Calculated properties

compound & symmetry & system & method & remark & result & lab value \\
\hline
rhombohedral Sn$_{2}$ZnHgO$_{6}$ & R3 & (0001) biaxial strain, ε$_{∥}$ = +2.4%, ε$_{⊥}$ = 0 & GGA-PBE & doubtful & hole conductivity effective mass (directional harmonic mean) 3.545 m_e; elastic strain energy 14.68 meV atom⁻¹ & - \\
polar orthorhombic ZrO$_{2}$ & - & - & RPBE & - & G$_{Hill}$ 81.97 GPa; VRH-averaged elastic modulus E 206.6 GPa; energy relative to the rutile phase 7.22 meV atom⁻¹; Voigt-Reuss-Hill Poisson ratio ν$_{VRH}$ 0.260; v$_{L}$ (polycrystal) 6.639 km s⁻¹ & ZrO2 (baddeleyite, P21/c): shear modulus = 97 GPa; ZrO2 (phase not stated): Young's modulus = 190 GPa (298 K), Poisson's ratio = 0.31 (engineering ceramic), longitudinal speed of sound = 7020 m/s (ceramic, sample density 5.70 g/cm3) \\
RuCu & P4/mmm & - & SevenNet-0 (machine-learned potential) & - & volume 13.2 Å3/atom & - \\
CaCu5-type Cu$_{5}$Sr & - & (0001) in-plane biaxial strain of +1.5% & AM05 & - & volume 15.6 Å3/atom & unstrained Cu5Sr (P6/mmm): volume = 16.21 Å³/atom (diffraction) \\
Tl3GeF7 & P4/mbm & +1.6% biaxial strain in the (001) plane & GGA-PBEsol & - & elastic strain energy 0.537 meV atom⁻¹; average in-plane stress (tensile positive) 0.539 GPa & - \\
rhombohedral Ga$_{2}$InScO$_{6}$ & R3 & sheared by +3% between the [1-100] and [11-20] axes & GGA-PBEsol & - & average nearest-neighbor distance 1.966 Å; shortest In nearest-neighbour distance 2.102 Å; maximum first-shell bond length around indium 2.267 Å & - \\
trigonal SnMoTe$_{4}$ & P3m1 & - & r²SCAN+rVV10 & - & volume 29.2 Å3/atom & - \\
tetragonal CuCoAl$_{2}$ & P4/mmm & - & GGA-PBEsol & - & min. optical phonon freq. at Γ (imag. as negative) 156.2 cm^-1 & - \\
monoclinic Co$_{3}$BAsO$_{7}$ & Cm & - & PBE+U & - & net spin moment 0.00 μ_B/atom & - \\
ordered GeS$_{1.25}$Se$_{0.75}$ & - & two-dimensional crystal, lattice fixed to that of Sn$_{4}$S$_{5}$Se$_{3}$ & HSE06 hybrid DFT & doubtful & electron affinity (EA) 5.75 eV & - \\
tetragonal Ti$_{2}$PbCaO$_{6}$ & P4mm & +1.5% uniaxial strain parallel to [110] & GGA-PBEsol & - & computed energy gap 1.72 eV & - \\
orthorhombic CuRh & Pmmn & - & PET-OMat-S (machine-learned potential) & - & volume 13.2 Å3/atom & - \\
monoclinic Pt$_{2}$Co$_{2}$SiSn$_{3}$ & Pm & - & GGA-PBEsol & - & E$_{f}$ -0.38 eV atom⁻¹ & - \\
hexagonal ordered W$_{0.5}$Mo$_{0.5}$Co$_{3}$ & P-6m2 & +1.5% uniaxial strain parallel to [11-20] & GGA-PBE & - & average transverse strain -0.391 % & - \\
monoclinic Al$_{4}$N$_{3}$F$_{3}$ & C2 & - & GGA-PBE & - & volume 10.0 Å3/atom & - \\
trigonal Nb$_{2}$ZrTi$_{3}$N$_{6}$ & P3m1 & lattice fixed to that of Hf$_{3}$ZrNb$_{2}$N$_{6}$ & GGA-PBE & - & DOS within ~0.4 eV of E$_{F}$ 0.489 states/eV per atom & - \\
rhombohedral NiFe$_{4}$ & R-3m & - & GGA-PBE & doubtful & E$_{f}$ 0.09 eV atom⁻¹ & - \\
monoclinic Nb$_{3}$Ta$_{3}$C$_{4}$N$_{2}$ & Pm & +4.5% uniaxial strain parallel to [001] & r2SCAN meta-GGA & - & volume 12.2 Å3/atom & - \\
GeSi2N4 & P21/m & -1.6% biaxial strain in the (001) plane & PBE+D3 & - & hole conductivity effective mass (directional harmonic mean) 1.229 m_e & - \\
rhombohedral RuPbP$_{2}$ & R3m & at a pressure of 4 GPa & GGA-PBE & - & DOS within ~0.2 eV of E$_{F}$ 0.628 states/eV per atom; ⟨v$_{F}$⟩ 4.703 10⁵ m/s & - \\
rhombohedral SbAs & R3m & - & r²SCAN+rVV10 & doubtful & DOS within ~0.2 eV of E$_{F}$ 0.064 states/eV per atom & - \\
triclinic ordered BeI$_{1.25}$Br$_{0.75}$ & P1 & at a pressure of 1.5 GPa & DFT-LDA & doubtful & hole conductivity effective mass (directional harmonic mean) 0.899 m_e & - \\
MnP-type WP & Pnma & +1% uniaxial strain along [100] & GGA-PBE & - & DOS within ~0.2 eV of E$_{F}$ 0.429 states/eV per atom; elastic strain energy 1.056 meV atom⁻¹; uniaxial stress (tension positive) 2.222 GPa & - \\
tetragonal ordered W$_{0.75}$Mo$_{0.25}$O$_{3}$ & I4mm & at a pressure of 6 GPa & RPBE & - & volume 14.1 Å3/atom & - \\
rhombohedral FeCo & R-3m & - & GGA-PBE & - & volume 11.3 Å3/atom & FeCo (Pm-3m): volume = 11.66 Å³/atom (diffraction) \\
tetragonal ordered MnSn$_{1.5}$Ge$_{0.5}$ & I4$_{1}$/amd & - & GGA-PBE & - & E$_{f}$ 0.26 eV atom⁻¹ & - \\
hexagonal Ni$_{6}$LiP$_{4}$ & P-6m2 & - & GGA-PBE & without LO-TO splitting & maximum zone-center phonon frequency (no LO-TO splitting) 421 cm^-1 & - \\
trigonal HfSrS$_{3}$ & P3m1 & - & DFT-LDA & - & E$_{f}$ -1.78 eV atom⁻¹ & - \\
ice XI (H$_{2}$O) & - & - & LAK & doubtful: it includes the strain energy of another functional's geometry & relative total energy (I41/amd phase taken as zero) 3.83 meV atom⁻¹ & - \\
hexagonal AlBN$_{2}$ & P-6m2 & - & PBE+D3(BJ) & - & volume 12.3 Å3/atom & - \\
tetragonal Fe$_{2}$LiNaAs$_{2}$ & P4mm & - & MACE-MPA-0 (machine-learned potential) & - & elastic stiffness coefficient c$_{44}$ 31.96 GPa & - \\
ordered K₀.₅Li₀.₅HS & P4̄m2 & 8 GPa & BLYP & - & electron band mass 0.36 m_e & - \\